Simulation summary

## Ru5CoAl6 (P4/mmm)
PET-OMat-S (machine-learned potential) results
cell volume per atom: 13.3 A^3/atom

## ordered GeS0.5Se0.5 (R-3m)
PET-OMAD-S (machine-learned potential) results
cell volume per atom: 20.2 A^3/atom

## CaAlGa3O7 (P1), +1% uniaxial strain along [010]
r2SCAN meta-GGA results
cell volume per atom: 13.3 A^3/atom

## KCu3S2 (P-3m1)
r2SCAN meta-GGA results
cell volume per atom: 23.2 A^3/atom
observed: KCu3S2 (C2/m): volume = 18.23 Å³/atom (diffraction)

## Rh4Sn3Pb5 (P-43m), -1.2% uniaxial strain along [110]
AM05 results
cell volume per atom: 22.6 A^3/atom

## YNiB2 (Amm2), at 6 GPa
HISS results
cell volume per atom: 12.9 A^3/atom

## Ca4GeSe5 (I4)
vdW-DF2 results
cell volume per atom: 27.7 A^3/atom

## In3GaSe4 (R3m), -1.6% uniaxial strain along [11-20]
r2SCAN+D3(BJ) results
cell volume per atom: 28.0 A^3/atom

## Mo6B3C (Amm2), -1% biaxial strain in the (001) plane
DFT (PBEsol) results
cell volume per atom: 11.0 A^3/atom

## W3Se2Te4 (P-6m2), -2.4% uniaxial strain along [0001]
r2SCAN+rVV10 results
cell volume per atom: 24.2 A^3/atom

## CaScCo2Pb2 (P-3m1)
DFT-LDA results
cell volume per atom: 19.7 A^3/atom

## zinc-blende Si0.5Ge0.5, +1.2% biaxial strain in the (111) plane
PET-OMAD-S (machine-learned potential) results
cell volume per atom: 21.6 A^3/atom